{"formula": "zinc-blende GaP", "sg": "F-43m", "case": "(110) surface, 9.7 Å film", "xc": "HSE06", "valence band maximum below the vacuum level [eV]": 5.78, "experiment": "ionisation energy 6.01 eV ((110) face)"}
{"formula": "ordered Cd₀.₅Hg₀.₅S (100) surface", "sg": "No. 31", "case": "4.2 Å film", "xc": "RPBE", "valence band maximum below the vacuum level [eV]": 5.77}
{"formula": "PdPtBr₂Cl₂", "case": "2D sheet", "xc": "LDA", "remark": "doubtful", "valence band maximum below the vacuum level [eV]": 6.28}
{"formula": "ordered Na₀.₅Li₀.₅YSe₂ (010) surface", "sg": "No. 12", "case": "4.1 Å film", "xc": "HSE06@PBE", "valence band maximum below the vacuum level [eV]": 6.09}
{"formula": "potassium lutetium tetrafluoride (KLuF₄)", "sg": "No. 166", "case": "(112̄0) slab, 3.9 Å film", "xc": "PBEsol", "remark": "doubtful", "valence band maximum below the vacuum level [eV]": 7.14}
{"formula": "ilmenite-type magnesium metastannate (112̄0) surface", "case": "5.2 Å film", "xc": "LDA", "valence band maximum below the vacuum level [eV]": 7.11}
{"formula": "Pb₃SSe₂ (112̄0) surface", "sg": "No. 164", "case": "8.7 Å film", "xc": "r2SCAN", "valence band maximum below the vacuum level [eV]": 4.93}
{"formula": "Si3N4", "case": "(0001) film, about 7 Å thick, with P for the outermost N", "xc": "PBEsol", "valence band maximum below the vacuum level [eV]": 5.83}
{"formula": "TiO2", "case": "(100) film, about 12 Å thick", "xc": "PW91", "valence band maximum below the vacuum level [eV]": 6.07}
{"formula": "In₂Hf₂O₇ (010) surface", "sg": "No. 12", "case": "9.0 Å film", "xc": "PBE", "valence band maximum below the vacuum level [eV]": 7.07}
{"formula": "SnPtS2Se2", "sg": "Pm", "case": "sheet, 1 layer", "xc": "vdW-DF-cx", "remark": "doubtful", "valence band maximum below the vacuum level [eV]": 5.93}
{"formula": "ZrPI", "case": "neutral Zr vacancy in a sheet, 36-atom cell", "xc": "r2SCAN+rVV10", "remark": "doubtful", "valence band maximum below the vacuum level [eV]": 5.51}
{"formula": "In₂AlP₂As (100) surface", "sg": "No. 44", "case": "4.2 Å film", "xc": "HSE06@PBE", "valence band maximum below the vacuum level [eV]": 5.93}
{"formula": "ordered Cd₀.₂₅Hg₀.₂₅Zn₀.₅S (010) surface", "sg": "No. 8", "case": "7.9 Å film", "xc": "PBE+D3", "valence band maximum below the vacuum level [eV]": 5.99}
{"formula": "sodium yttrium tetrafluoride (NaYF₄)", "case": "film, in (112̄0) orientation,, about 8 Å thick ({110} on the underlying cubic axes), with Sb for the outermost Y", "xc": "PBEsol", "valence band maximum below the vacuum level [eV]": 6.48}
{"formula": "rhombohedral moly disulfide", "case": "2D sheet, 2 layers", "xc": "LDA", "remark": "doubtful", "valence band maximum below the vacuum level [eV]": 5.63, "experiment": "MoS2 (2H monolayer, P63/mmc): ionisation energy 6.02 eV (monolayer, UPS)"}
{"formula": "InAl3As4", "sg": "Cm", "case": "(010) surface, 8.2 Å film", "xc": "r2SCAN", "valence band maximum below the vacuum level [eV]": 5.65}
{"formula": "Sn2SSe3", "sg": "P21/m", "case": "sheet, 2 layers", "xc": "rev-vdW-DF2", "valence band maximum below the vacuum level [eV]": 6.12}
{"formula": "ordered ScSbSe₀.₅Te₂.₅ (010) surface", "sg": "No. 8", "case": "4.0 Å film", "xc": "HSE06", "valence band maximum below the vacuum level [eV]": 5.41}
{"formula": "alpha-germanium(II) selenide", "case": "2D sheet, 3 layers", "xc": "LDA", "valence band maximum below the vacuum level [eV]": 4.76, "experiment": "GeSe (orthorhombic (GeS-type, Pnma)): ionisation energy 5.47 eV (photoemission)"}
{"formula": "sodium bismuth disulfide (NaBiS₂)", "sg": "No. 166", "case": "(112̄0) slab, 16.3 Å film", "xc": "PBE", "valence band maximum below the vacuum level [eV]": 4.90}
{"formula": "AlBAs₂ (112̄0) surface", "sg": "No. 160", "case": "9.3 Å film", "xc": "PBEsol+D3(BJ)", "valence band maximum below the vacuum level [eV]": 4.85}
{"formula": "alpha-CsCl", "sg": "Pm-3m", "case": "(110) surface, 8.6 Å film", "xc": "LDA", "valence band maximum below the vacuum level [eV]": 5.48, "experiment": "CsCl (Pm-3m): ionisation energy 7.71 eV (photoelectric threshold)"}
{"formula": "Cs3BrI2", "sg": "P4/mmm", "case": "(110) surface, 6.3 Å film", "xc": "PBEsol", "valence band maximum below the vacuum level [eV]": 5.14}